Simulation summary

Co7PdNi2 [P3m1, #156] by r²SCAN => formation energy 0.02 eV per atom
K2CuSb [Cmcm, #63] by r²SCAN => bulk modulus 20 GPa
Cs2PoI6 (111) [Fm-3m, #225], d_slab = 13.5 Å by r2SCAN+rVV10 => electron affinity 4.13 eV
SnTiNb2S8 [C2, #5], freestanding sheet, layer count 2 by BEEF-vdW => electron affinity 5.64 eV
Mg4Zn4SeTe7 [Pmm2, #25] by optPBE-vdW => formation energy -0.72 eV per atom
HfPt2S2Se4 [C2/m, #12], freestanding sheet, layer count 1 by rev-vdW-DF2 => formation energy -0.70 eV per atom
antifluorite Mg2Si, neutral Si vacancy, 48-atom cell, Si-rich growth conditions by SevenNet-0 (machine-learned potential) => formation energy 1.36 eV
Fr2Se [Fm-3m], (110) surface, 14.9 Å film by PBEsol => electron affinity 1.94 eV
Ce4TeSe3Cl4 [I4mm, #107] by PBEsol => density of states within about 0.4 eV of the Fermi level 2.458 states/eV per atom, spin polarisation near the Fermi level 87.61 %, largest spin moment on one atom 0.957 μB, energy of mixing from CeTeCl and CeSeCl in the P4/nmm structure 19.23 meV/atom
Sc2TiRh5B2 [P4/mbm, #127], Hf dopant on a Sc site, on 1 of 8 sublattice sites by r²SCAN => lattice constant a 9.255 Å, lattice constant c 3.132 Å, mean distance from the doped site to its 17 nearest neighbours 2.940 Å, change in volume per atom 0.209 %
In4GaAlSb6 [P3m1] by r2SCAN+SOC => formation energy -0.23 eV per atom
OsOF3 [Cmcm, #63] by optPBE-vdW (remark: doubtful) => density of states within about 0.2 eV of the Fermi level 0.146 states/eV per atom
ScAlGe (100) [P4/nmm, #129], d_slab = 15.4 Å by PBEsol => work function 3.94 eV
Hf2PtS2Se4 [Cm, #8] by rev-vdW-DF2 => volume 23.0 Å³ per atom
SnGe [P-1, #2], Sb dopant on a Sn site (site 2 of 3), on 1 of 12 sublattice sites by r2SCAN+SOC (remark: doubtful: it includes the strain energy of another functional's geometry) => substitution energy 0.49 eV
YRu2GeSi, film, in (100) orientation,, roughly 8 angstroms thick by SOGGA => density of states within about 0.2 eV of the Fermi level 0.811 states/eV per atom
CaMgIn [P4/nmm] by LDA => calculated band gap 0.00 eV
PbSnSSe [Cm, #8] by PET-OMat-S (machine-learned potential) => volume 27.7 Å³ per atom
CdSn4Te5 [I4/mmm, #139] by PET-OMat-S (machine-learned potential) => volume 32.1 Å³ per atom
MgScRhPd (110) [F-43m, #216], d_slab = 4.5 Å by HSE06 => density of states within about 0.2 eV of the Fermi level 0.293 states/eV per atom
RhCoRu2Ni2 [Cm] by HSE06 => density of states within about 0.4 eV of the Fermi level 0.529 states/eV per atom, spin polarisation near the Fermi level 1.14 %, largest spin moment on one atom 2.279 μB
Cd6Zn2SSe7 [P3m1, #156], neutral Se vacancy (site 1 of 7), 48-atom simulation cell by HSE06 => calculated widest gap near the Fermi level 1.348 eV, calculated gap between filled and empty levels 1.348 eV
Zr3Nb2MoN6 [P-6m2, #187] by HSEsol => bulk modulus 322 GPa
pyrite-type MgO2 (110), d_slab = 6.8 Å by HSE06 => surface energy 1.82 J/m²
CaMnF6 [P312, #149], Bi dopant on a Ca site, on 1 of 6 sublattice sites by r²SCAN (remark: doubtful: two programs disagree under PBEsol) => substitution energy 5.77 eV
NbFe3Ga2 [P-3m1], (10-10) surface, 7.1 Å film by HSE06 (remark: doubtful) => work function 3.97 eV
SrAu2In [R-3m], Pb substituting for In, 1 in 8 by r²SCAN => lattice constant a 4.785 Å, lattice constant c 15.40 Å, mean distance from the doped site to its 6 nearest neighbours 2.942 Å, change in volume per atom 0.282 %
tetragonal ZrOS by r2SCAN+D3(BJ) => volume 13.6 Å³ per atom; vs experimental value: ZrOS (P213): volume 15.40 Å³/atom (diffraction)
CsMg3CdAs3 [Pmm2, #25], neutral F in an interstitial position, relative to the pure elements, supercell of 32 atoms by r2SCAN+SOC (remark: doubtful: it includes the strain energy of another functional's geometry) => formation energy -3.27 eV
TiNiGe2 (100) [P4/nmm, #129], d_slab = 7.4 Å by HSE03 => work function 4.36 eV
SrAlO3 [Pm-3m, #221] by rSCAN => volume 10.9 Å³ per atom
BaY2Ag3 (110) [P4/mmm, #123], d_slab = 5.2 Å by r²SCAN => mean distance to the nearest neighbour 2.975 Å, distance between the film's outermost nuclei 3.263 Å, shortest distance between two atoms 2.835 Å